Computed values

Formula & Symmetry & System & Functional & Result & expt. \\
\hline
ZrSc$_{4}$N$_{5}$ & I4/m & - & PET-OMAD-S (machine-learned potential) & bulk modulus B 202 GPa & - \\
filled beta-cristobalite-type TaCsN$_{2}$ & Fd$\bar{3}$m & - & DFT (LDA) & bulk modulus B 115 GPa & - \\
Ru$_{2}$TiSi & Fm$\bar{3}$m & +1% [110] uniaxial strain & hybrid DFT (HSE06) & calculated electronic band gap 0.70 eV & unstrained Ru2TiSi (Fm-3m): band gap = 0.24 eV (polycrystal) \\
AlGa$_{2}$B$_{2}$P$_{5}$ & R3m & -2% [0001] uniaxial strain & DFT (r2SCAN) & harmonic mean of the directional hole effective masses 0.311 m_e; strain energy 5.289 meV per atom; σ (uniaxial, tension positive) -4.998 GPa & - \\